{"formula": "CdNb2O6", "sg": "P-3, #147", "xc": "HSE06, of the electrons alone, at long wavelengths", "optical birefringence": 0.327, "refr. index": 2.085}
{"formula": "NaCl3", "sg": "Pnma, #62", "xc": "r2SCAN+rVV10", "highest Γ-point phonon frequency without LO–TO splitting [cm⁻¹]": 479}
{"formula": "Ca2Mg2Hg", "sg": "I4/mmm, #139", "xc": "r2SCAN meta-GGA", "formation enthalpy [eV/atom]": -0.29}
{"formula": "perovskite NaMgF3", "sg": "Pnma, #62", "xc": "r2SCAN meta-GGA", "formation enthalpy [eV/atom]": -3.51, "experimental value": "formation enthalpy -1702 kJ/mol (powder, 298 K, precipitation calorimetry)"}